DFT results

PBE0 gives cubic HInO2 (P213, cubic) a computed max. energy gap near EF of 4.101 eV and a computed gap between the highest occupied and lowest unoccupied levels of 4.101 eV. Experiment gives HInO2 (phase not stated) a band gap of 3.7 eV.
rev-vdW-DF2 predicts that a cadmium-for-germanium substitution in trigonal Ge2As2Te5 (P-3m1, trigonal) (12.5% Cd) has a computed max. energy gap near EF of 0.369 eV and a computed gap between the highest occupied and lowest unoccupied levels of 0.369 eV.
hybrid DFT (HSE06) gives trigonal MgCdZnSe3 (P3m1, trigonal) a computed max. energy gap near EF of 2.063 eV and a computed gap between the highest occupied and lowest unoccupied levels of 2.063 eV.
HSEsol predicts that an antimony-for-vanadium substitution in monoclinic SrVO3 (P21/m, monoclinic) (1 in 6) (remark: doubtful) has a computed max. energy gap near EF of 1.471 eV.
rVV10 gives monoclinic Sn3O4 (P21/c, monoclinic) a computed max. energy gap near EF of 2.048 eV and a computed gap between the highest occupied and lowest unoccupied levels of 2.048 eV. Measurements on Sn3O4 (P21/c) find a band gap of 2.46 eV (powder, nanostructure, UV-vis diffuse reflectance).
TM gives KBPO4F (Cc) a computed max. energy gap near EF of 6.081 eV and a computed gap between the highest occupied and lowest unoccupied levels of 6.081 eV.
MS1 predicts that monoclinic MgCd3SSe3 (Pm, monoclinic) has a computed max. energy gap near EF of 1.647 eV and a computed gap between the highest occupied and lowest unoccupied levels of 1.647 eV.
HISS predicts that a selenium-for-sulfur substitution (site 1 of 3) in wurtzstannite Cu2ZnSnS4 (1 in 16) (remark: doubtful) has a computed max. energy gap near EF of 1.659 eV.
DFT (LDA) gives a neutral O interstitial in In4TeSe2S (Pm) (32-atom cell) a computed max. energy gap near EF of 0.235 eV and a computed gap between the highest occupied and lowest unoccupied levels of 0.235 eV.
mBJ predicts that MgCd7S8 (P3m1) has a computed max. energy gap near EF of 2.885 eV and a computed gap between the highest occupied and lowest unoccupied levels of 2.885 eV.
hybrid DFT (HSE06) predicts that a 2D sheet of Ni2SeS3 has a computed max. energy gap near EF of 0.808 eV and a computed gap between the highest occupied and lowest unoccupied levels of 0.808 eV.
DFT (LDA) gives CdZn5S5Se (Cm) a computed max. energy gap near EF of 1.450 eV and a computed gap between the highest occupied and lowest unoccupied levels of 1.450 eV.
DFT (r2SCAN) predicts that Si substituting for As in In4AlP3As2 (Cm) (1 in 6) has a computed max. energy gap near EF of 0.902 eV and a computed gap between the highest occupied and lowest unoccupied levels of 0.000 eV.
PBEsol0 gives Hg2GeSe4 (I-4) a computed max. energy gap near EF of 1.946 eV and a computed gap between the highest occupied and lowest unoccupied levels of 1.946 eV. When it is measured, the optical gap is 1.17 eV (at an unstated temperature, by diffuse reflectance).
hybrid DFT (HSE06) predicts that a chlorine-for-sulfur substitution in monoclinic Ag2HgSiS2Se2 (C2, monoclinic) (1 in 8) has a computed max. energy gap near EF of 0.944 eV and a computed gap between the highest occupied and lowest unoccupied levels of 0.000 eV.
DFT (PBEsol) gives monoclinic Rb5RaK4Cu2Sb4 (Cm, monoclinic) (close pair) (remark: doubtful: the moment doesn't fit the electron count, so bands are partly filled on this k-mesh) a computed max. energy gap near EF of 0.694 eV and a computed gap between the highest occupied and lowest unoccupied levels of 0.000 eV.